r2SCAN+U predicts that BaSr4O5 [R-3m] has a formation energy of -3.0 eV per atom.
r2SCAN+rVV10 gives BaPtGaSn2 [I4mm] a formation energy of -0.8 eV per atom.
DFT-r2SCAN predicts that Y6CuBi2 [P-62m] (no spin) has a formation energy of -0.5 eV per atom.
r2SCAN+U gives monoclinic gallium(III) oxide (no spin) a formation energy of -2.2 eV per atom. As measured, Ga2O3 (C2/m) has a formation enthalpy of -1091 kJ/mol.
DFT-r2SCAN predicts that NdMn2Si2 [I4/mmm] has a formation energy of -0.6 eV per atom.
r2SCAN+rVV10 gives BaTl2Sb [P4/mmm] a formation energy of -0.6 eV per atom.
DFT-r2SCAN gives NiB [Cmcm] a formation energy of -0.2 eV per atom. As measured, it has a formation enthalpy of -46 kJ/mol (quoted from thermochemical reference data).
r2SCAN+rVV10 predicts that Sc10Sb3Te3 [P21/m] has a formation energy of -1.0 eV per atom.
DFT-r2SCAN predicts that YZrCo7 [R-3m] has a formation energy of -0.1 eV per atom.
DFT-r2SCAN predicts that Zn2GaAsN4 [Pmn21] has a formation energy of -0.2 eV per atom.
DFT-r2SCAN predicts that LuAuGe [P63mc] has a formation energy of -0.8 eV per atom.
DFT-r2SCAN gives HoAu3 [Pmmn] a formation energy of -0.8 eV per atom.